First-principles data

## In$_{2}$S$_{3}$ (space group R$\bar{3}$c, no. 167), +0.8% equibiaxial strain in (0001)
PBE0 results
calculated smallest direct gap: 1.999 eV
experiment: unstrained In2S3 (β, I41/amd): smallest direct gap 2.03 eV (300 K, optical)

## PbCdS$_{2}$ (space group Cm, no. 8), uniaxial [001] strain of -1.5%
HSE06@PBE results
calculated smallest direct gap: 1.940 eV

## ZnSiN2 (space group R3m)
GGA-PBEsol results
calculated smallest direct gap: 0.607 eV

## Cu$_{2}$GaAlS$_{4}$ (space group I$\bar{4}$, no. 82), +1.5% equibiaxial strain in (001)
GGA-PBE results
calculated smallest direct gap: 0.979 eV

## Cu$_{2}$AlGaO$_{4}$ (space group P$\bar{3}$m1, no. 164), -3% equibiaxial strain in (0001)
TPSS results
calculated smallest direct gap: 2.190 eV

## rock-salt BaSe (space group Fm-3m)
PW91 results
calculated smallest direct gap: 2.095 eV
experiment: smallest direct gap 3.66 eV (NaCl structure, 2 K, at X)

## Na3BiO4 (space group I-42m)
RPBE+U results
calculated smallest direct gap: 1.668 eV
experiment: Na3BiO4 (monoclinic, P2/c): band gap 2.61 eV (powder)

## ordered Cd$_{0.5}$Zn$_{0.5}$Se (space group P3m1, no. 156), +3% [1$\bar{1}$00]/[0001] shear strain
HSE06@PBE results
calculated smallest direct gap: 1.596 eV
experiment: unstrained Cd0.5Zn0.5Se (alloy, F-43m): band gap 2.1 eV (experimental value quoted from Adachi's 2009 compilation)

## Sr$_{2}$TiSnO$_{6}$ (space group I4/m, no. 87), fixed Sr$_{2}$HfSnO$_{6}$ cell
optB88-vdW results
calculated smallest direct gap: 2.164 eV

## β-tridymite SiO$_{2}$ (space group P6$_{3}$/mmc, no. 194), +0.8% equibiaxial strain in (10$\bar{1}$0)
HSE06@PBE results
calculated smallest direct gap: 7.152 eV
experiment: unstrained SiO2 (P42/mnm): optical gap 8.75 eV (single crystal, 290 K, optical absorption threshold)

## Ag2LiCl2Br (space group P3m1), -1.5% biaxial strain in the (0001) plane
GLLB-SC results
calculated smallest direct gap: 3.602 eV

## ordered In$_{0.5}$Al$_{0.5}$Sb (space group P$\bar{4}$m2, no. 115), -0.75% equibiaxial strain in (001)
HSE06@PBE results
calculated smallest direct gap: 0.897 eV

## TiSi$_{2}$O$_{6}$ (space group C2, no. 5), uniaxial [010] strain of +1%
GGA-PBEsol results
calculated smallest direct gap: 4.323 eV

## Sn$_{3}$SSe$_{5}$ (space group P3m1, no. 156), uniaxial [0001] strain of -4.5%, laterally clamped
GGA-PBE results
calculated smallest direct gap: 0.662 eV
experiment: unstrained Sn3SSe5 (alloy, P-3m1): optical gap 1.41 eV (300 K, piezoreflectance)

## ordered Hg$_{0.5}$Zn$_{0.5}$Br$_{2}$, 2D slab
HSEsol results
calculated smallest direct gap: 3.173 eV

## Al$_{3}$V$_{3}$N$_{8}$ (space group R$\bar{3}$m, no. 166)
HSE results
calculated smallest direct gap: 1.281 eV